Calculated properties

We ran HSEsol on Zn3Al2Te6 (space group C2, No. 5) and found that its theoretical minimum direct band gap is 2.29 eV, its theoretical density is 5.26 g/cm^3 and its decomposition energy (negative if stable) is 11 meV per atom.

We ran DFT-PBE on CdZn4S5 (space group I-4) and found that its magnetic moment is 0.00 μB per atom.

When RbCuSe2 (space group Cmcm, No. 63) is calculated with DFT-r2SCAN, the theoretical density is 3.53 g/cm^3 and the decomposition energy (negative if stable) is 63 meV per atom.

When SmZn2Ga2 (space group I4/mmm, No. 139) is calculated with DFT-PBEsol, the energy to promote an f electron to empty band states (Hubbard-I limit) is 5.7 eV.

When KCaBi (space group F-43m, No. 216) is calculated with DFT-r2SCAN, the E_form is -0.74 eV atom⁻¹.

We ran DFT-r2SCAN on KCuFe2S4 (space group I-4m2, No. 119) and found that its theoretical minimum direct band gap is 0.79 eV.

When As2O3 (space group Pnma) is calculated with r²SCAN+D4, the volume is 14.1 Å3/atom. Experiment gives As2O3 (P21/c) a volume of 15.30 Å³/atom (diffraction).

We ran PBEsol against the same mixture on Hg3Re2O8S2 (space group R-3m, No. 166) (compare: mixture) and found that its E(compound) − E(competing-phase mixture) in PBEsol is 57 meV per atom.